alpha-Si3N4, Pd_Si (site 1 of 2), 1/12 substitution by HSE06 -> substitution energy 8.50 eV
Y8SbAs3Te4 in R-3m, neutral Y interstitial, 32-atom cell, from the pure elements by PET-OMAD-S (machine-learned potential) -> defect formation energy 4.55 eV
(101)-oriented tetragonal Ru3NbGe2 surface in P4/mmm, 11.4 Å thick film by HSE06 (remark: doubtful: it includes the strain energy of another functional's geometry) -> surface energy 2.04 J/m²
(001)-oriented orthorhombic NiTaGe surface in Pnma, 14.2 Å thick film by optB86b-vdW -> calculated band gap 0.00 eV
(11-20)-oriented rhombohedral RhTi2N surface in R-3m, 5.8 Å thick film by HSE06 -> density of states within about 0.2 eV of the Fermi level 0.565 states/eV per atom
orthorhombic CuSO4 in Pnma, neutral V_Cu, relative to the pure elements, supercell of 48 atoms by r2SCAN (remark: not the ground state) -> defect formation energy 3.77 eV
(010)-oriented monoclinic NbScO4 surface in C2/c, 15.7 Å thick film by r²SCAN+D3(BJ)-ATM (remark: doubtful: the cells may differ in a second way, such as a distortion that only some of them made, so their differences needn't come from the stated change) -> electron affinity 3.44 eV
(010)-oriented monoclinic Sn5Se4 surface in P2_1/c, 11.4 Å thick film by TM (remark: doubtful: the gap is so narrow that the bands may be crossed or inverted) -> calculated smallest direct gap 0.288 eV
HfZr2S4Se2 in P-3m1, neutral Se vacancy, 63-atom cell by rVV10 (remark: doubtful: the moment doesn't fit the electron count, so bands are partly filled on this k-mesh) -> calculated widest gap near the Fermi level 0.560 eV, calculated gap between filled and empty levels 0.000 eV
cubic Co2Pu in Fd-3m by r2SCAN -> density of states within about 0.4 eV of the Fermi level 2.131 states/eV per atom, spin polarisation near the Fermi level 36.32 %, largest spin moment on one atom 4.462 μB
(111)-oriented cubic MoW surface in Fd-3m, 3.6 Å thick film by r²SCAN+SOC -> work function 4.21 eV
Ir3Pt in I4/mmm, (100) surface, 5.8 Å film by r²SCAN+SOC -> density of states within about 0.2 eV of the Fermi level 1.295 states/eV per atom
triclinic MoW3Se5Te3 in P1, neutral Se_Te (next to 3 W), 24 atoms/cell by r²SCAN+rVV10 -> calculated widest gap near the Fermi level 1.028 eV, calculated gap between filled and empty levels 1.028 eV
tetragonal Au3BaGe in I4mm by r2SCAN -> volume 23.5 Å³ per atom
tetragonal Au2Sc3Mg in P4/mmm by rMS-RPBEl -> density of states within about 0.4 eV of the Fermi level 0.784 states/eV per atom
Cr3Rh4 in C2/m by SOGGA11 -> density of states within about 0.4 eV of the Fermi level 1.210 states/eV per atom
MoO2, (111) film, around 8 Å in thickness by MGGAC -> calculated band gap 1.44 eV
Ca8Pt16Al11GaSi4 in Imm2 by r2SCAN -> density of states within about 0.4 eV of the Fermi level 0.447 states/eV per atom
monoclinic Zn5MgO6 in C2/m, neutral V_O (next to 6 Zn), relative to the pure elements, supercell of 36 atoms by HSE06 -> defect formation energy 4.47 eV
MgGaAlSe3Te in P1, neutral Ga-on-Al antisite, 35-atom cell, from the pure elements by HSE06 (remark: doubtful: it includes the strain energy of another functional's geometry) -> defect formation energy 0.67 eV
orthorhombic Y2SrO4 in Cmcm by LDA (remark: doubtful: it includes the strain energy of another functional's geometry) -> energy of formation -3.68 eV per atom
tetragonal Li3PSe4 in I-42m by HSE06 -> onset of strong absorption (10 per μm) 3.772 eV, reflectance at 589 nm 15.08 %, refractive index at 589 nm 2.270, extinction coefficient at 589 nm 0.000, refractive index at 193 nm 1.810, extinction coefficient at 193 nm 1.014
BaAg2F8 in I422, neutral Ag vacancy, 33-atom cell by PBE0-1/3 (remark: doubtful) -> calculated widest gap near the Fermi level 2.860 eV
hexagonal Mo3Zn2O8 in P6_3mc, Au_Mo, 1/6 substitution by HSE06 (remark: doubtful: this method may have relaxed the cell to another structure than the given one) -> calculated widest gap near the Fermi level 0.385 eV, calculated gap between filled and empty levels 0.000 eV [experiment: undoped Mo3Zn2O8 (polar hexagonal A2Mo3O8 (kamiokite type), P63mc): band gap 1.75 eV (single crystal, optical transmittance)]
rhombohedral Sn3Si5Ge8 in R3m, Sb_Ge (site 5 of 8), 1/24 substitution by PET-OMat-S (machine-learned potential) -> substitution energy 0.54 eV
(100)-oriented orthorhombic Pb2CsCl5 surface in Immm, 4.3 Å thick film by r²SCAN+rVV10 -> calculated band gap 4.07 eV [experiment: bulk Pb2CsCl5 (I4/mcm): optical gap 4.46 eV (powder, diffuse reflectance onset)]
NaBeP in P-6m2, Al substituting for Be, 12.5% Al by r2SCAN -> lattice constant a 3.706 Å, lattice constant c 4.475 Å, mean distance from the doped site to its 3 nearest neighbours 2.261 Å, change in volume per atom 2.738 %
monoclinic Al6AsSb5 in Cm, neutral Sb_Al (site 3 of 6), 48 atoms/cell by MN15 -> calculated gap between filled and empty levels 1.662 eV
trigonal Cu4Ca3Sr in P3m1, Pd_Cu (site 2 of 4), 1/16 substitution by r2SCAN -> density of states within about 0.4 eV of the Fermi level 0.576 states/eV per atom
Au16CdCu11Zn4 in C2/m by SOGGA11 (remark: doubtful) -> density of states within about 0.4 eV of the Fermi level 0.313 states/eV per atom
Ta4GeSi, (101) film, about 8 Å thick, with Pd for the outermost Ge by r2SCAN -> calculated band gap 0.00 eV
monoclinic InPd2O4 in C2/c, Ga_In, 1/4 substitution by HSE06 -> substitution energy 0.02 eV